First-principles data

Q: What does DFT (r2SCAN) give for Cu3AlO6 (R3)?
A: The bulk modulus B$_{0}$ is 216 GPa.

Task: estimate the DFT (r2SCAN) result for TlBiO$_{4}$ (Pmc2$_{1}$).
Answer: bulk modulus B$_{0}$ 39 GPa

Q: What does DFT (r2SCAN) give for CrB-type VB?
A: The bulk modulus B$_{0}$ is 288 GPa.

Task: estimate the r²SCAN+U result for VTcO4 (I41md).
Answer: bulk modulus B$_{0}$ 254 GPa

Q: What does r²SCAN+U give for VO$_{2}$ (P4$_{2}$/m)?
A: The bulk modulus B$_{0}$ is 235 GPa.
When VO2 (monoclinic M1, P21/c) is measured, the bulk modulus is 194 GPa (single crystal, 300 K, single-crystal XRD equation of state).

Q: What does DFT (r2SCAN) give for Pb$_{2}$ScOsO$_{6}$ (Ima2)?
A: The bulk modulus B$_{0}$ is 97 GPa.

Q: What does DFT (r2SCAN) give for Fe$_{2}$Co (I4/mmm)?
A: The bulk modulus B$_{0}$ is 196 GPa.

Q: What does DFT (r2SCAN) give for TiWO$_{4}$ (P2$_{1}$)?
A: The bulk modulus B$_{0}$ is 230 GPa.

Q: What does r²SCAN+U give for Mn$_{2}$FeRuO$_{6}$ (R$\bar{3}$)?
A: The bulk modulus B$_{0}$ is 161 GPa.

Task: estimate the DFT (r2SCAN) result for Ba$_{2}$ZnMoO$_{6}$ (R$\bar{3}$m).
Answer: bulk modulus B$_{0}$ 123 GPa

Task: estimate the r²SCAN+U result for CaCrO2 (P4/mmm).
Answer: bulk modulus B$_{0}$ 130 GPa

Q: What does DFT (r2SCAN) give for Ti4Cu8In3Al (Pm-3m)?
A: The bulk modulus B$_{0}$ is 134 GPa.

Q: What does DFT (r2SCAN) give for B$_{6}$O$_{3}$N$_{4}$ (Fdd2)?
A: The bulk modulus B$_{0}$ is 88 GPa.

Task: estimate the DFT (PBEsol) result for CrSi$_{2}$ (I4/mmm).
Answer: bulk modulus B$_{0}$ 211 GPa
Experimentally, CrSi2 (P6222) has a bulk modulus of 172 GPa (single crystal).

Q: What does r²SCAN+rVV10 give for Ga$_{4}$Bi$_{3}$Sb (P$\bar{4}$3m)?
A: The bulk modulus B$_{0}$ is 47 GPa.

Q: What does r²SCAN+rVV10 give for MgCo2P2 (I4/mmm)?
A: The bulk modulus B$_{0}$ is 158 GPa.

Q: What does DFT (r2SCAN) give for Rh$_{3}$B$_{7}$O$_{13}$Br (F$\bar{4}$3c)?
A: The bulk modulus B$_{0}$ is 188 GPa.

Task: estimate the DFT (PBEsol) result for FePdAs (P4/nmm).
Answer: bulk modulus B$_{0}$ 185 GPa

Task: estimate the r²SCAN+rVV10 result for MgCrAs (P4/nmm).
Answer: bulk modulus B$_{0}$ 77 GPa

Task: estimate the DFT (r2SCAN) result for Zr2WMn2Fe (Cmcm).
Answer: bulk modulus B$_{0}$ 131 GPa

Task: estimate the r²SCAN+rVV10 result for CsAgMoS$_{4}$ (P2).
Answer: bulk modulus B$_{0}$ 20 GPa

Task: estimate the r²SCAN+rVV10 result for PdTl6Te2 (Fm-3m).
Answer: bulk modulus B$_{0}$ 37 GPa

Task: estimate the DFT (r2SCAN) result for Fe$_{9}$B (P6$_{3}$/mmc).
Answer: bulk modulus B$_{0}$ 191 GPa

Task: estimate the r²SCAN+rVV10 result for K$_{2}$C$_{2}$N$_{8}$·2H$_{2}$O (P2$_{1}$/c).
Answer: bulk modulus B$_{0}$ 29 GPa

Q: What does DFT (r2SCAN) give for NaCa$_{6}$Mn$_{7}$Te$_{14}$ (P$\bar{3}$)?
A: The bulk modulus B$_{0}$ is 45 GPa.

Q: What does r²SCAN+U give for CuScO3 (R3c)?
A: The bulk modulus B$_{0}$ is 174 GPa.

Q: What does DFT (r2SCAN) give for Ti$_{6}$Ni$_{5}$Ga (P$\bar{1}$)?
A: The bulk modulus B$_{0}$ is 156 GPa.

Q: What does DFT (r2SCAN) give for Mn$_{2}$TiTe$_{4}$ (C2/m)?
A: The bulk modulus B$_{0}$ is 50 GPa.

Q: What does r²SCAN+rVV10 give for Mn4SnTe2 (I4/mmm)?
A: The bulk modulus B$_{0}$ is 25 GPa.

Task: estimate the DFT (r2SCAN) result for L21 Cu$_{2}$CoSn.
Answer: bulk modulus B$_{0}$ 128 GPa

Q: What does r²SCAN+U give for Fe$_{23}$O$_{25}$ (P$\bar{1}$)?
A: The bulk modulus B$_{0}$ is 170 GPa.
In experiments on Fe0.92O (alloy, rock-salt (B1), Fm-3m), the bulk modulus is 147 GPa (298 K, isothermal, pressure derivative fixed at 4, diamond-anvil x-ray diffraction).

Task: estimate the DFT (r2SCAN) result for Nb$_{4}$V$_{12}$BeB$_{9}$ (P4/mcc).
Answer: bulk modulus B$_{0}$ 236 GPa